- trigonal Y<sub>2</sub>ZrN<sub>3</sub> in P-3m1: optB86b-vdW D(E) averaged from about 0.2 eV below to about 0.2 eV above E<sub>F</sub> 0.193 states/eV per atom
- LuZn4 in I4/mmm: r2SCAN average volume per atom 16.5 A^3/atom
- orthorhombic NiRuCu<sub>3</sub> in Imm2: PET-MAD-S 1.6 (machine-learned potential) average volume per atom 11.7 A^3/atom
- triclinic MnPd<sub>4</sub>Au in P-1: MACE-MPA-0 (machine-learned potential) elastic-constant Debye temperature T<sub>D</sub> 268.4 K
- ScPd6Pb2 in P-62m: PET-MAD-S 1.6 (machine-learned potential) C<sub>44</sub> 27.25 GPa, Poisson's ratio (Voigt–Reuss–Hill average) 0.384, longitudinal sound velocity v<sub>l</sub> (polycrystalline) 3.603 km s⁻¹, transverse sound velocity v<sub>t</sub> of the polycrystalline aggregate 1.562 km s⁻¹, elastic-constant Debye temperature T<sub>D</sub> 201.2 K
- hexagonal TiFeAs in P-62m: r2SCAN (remark: doubtful: the cells may be in different spin or electronic states, so their differences needn't come from the stated change) K<sub>0</sub> 201 GPa
- tetragonal SrZrSb in I4/mmm: HSE06 calculated band gap E<sub>g</sub> 0.00 eV
- PbAg2C2O6 in P-3: r2SCAN+rVV10 ΔE<sub>f</sub> -1.10 eV per atom
- tetragonal TaTiW<sub>2</sub>Mo<sub>2</sub> in I4/mmm: r2SCAN average volume per atom 16.0 A^3/atom
- W2Re2S7Se in P3m1, at 2 GPa: r2SCAN+D3(BJ) average volume per atom 17.5 A^3/atom
- monoclinic C<sub>5</sub>H<sub>13</sub>Cl<sub>3</sub>N<sub>2</sub>Zn in P2<sub>1</sub>: rVV10 average volume per atom 10.7 A^3/atom; vs observed: volume = 11.21 Å³/atom (293 K, diffraction)
- tetragonal KInSe<sub>2</sub> in I-42d: LDA (remark: doubtful: it relaxed to a cell whose proportions differ from the given one's by over 8%) calculated band gap E<sub>g</sub> 1.22 eV; vs observed: KInSe2 (C2/c): optical gap = 2.71 eV (at an unstated temperature, from a Tauc plot of absorption, on a film)
- Pb2SiO4 in Pnma: r2SCAN lattice parameter a 7.454 Å, lattice parameter b 5.522 Å, cell parameter along the c axis 10.47 Å, mass density 7.805 g/cm^3, mean nearest-neighbour (NN) spacing 1.823 Å, shortest O nearest-neighbour distance 1.627 Å; vs observed: Pb2SiO4 (monoclinic): density = 7.6 g/cm³ (298 K)
- monoclinic Ru<sub>2</sub>NiCu<sub>5</sub> in C2/m, at 20 GPa: v2-sregTM calculated band gap E<sub>g</sub> 0.00 eV
- IrN2 in P21/c, -0.75% biaxial strain in the (100) plane: PBEsol hole effective mass (harmonic mean over directions) 0.413 m_0, mean in-plane stress σ<sub>∥</sub> (positive = tensile) -7.431 GPa
- orthorhombic Ca<sub>2</sub>CeIr in Cmcm: SevenNet-0 (machine-learned potential) K<sub>0</sub> 29 GPa